1. Sc3Y2Ga2N7 (R3m), +1.2% biaxial strain in the (0001) plane: PBEsol average volume per atom 11.8 A^3/atom
2. FePd3 (Pmmn), 90° spiral magnetic order: LDA maximum local spin moment 3.205 μ_B, total energy with respect to the ferromagnetically initialised state 89.74 meV per Fe atom [measured: FePd3 (ordered AuCu3 type, Pm-3m): ordered moment = 2.73 μB (for Fe)]
3. MgZrCo2 (Fm-3m): HSE06 DOS within ~0.2 eV of EF 0.081 states/eV per atom
4. PdSiS (Pca21): PBEsol Debye temperature (elastic) 452.3 K, direction-averaged hole mass mh (harmonic mean) 0.366 m0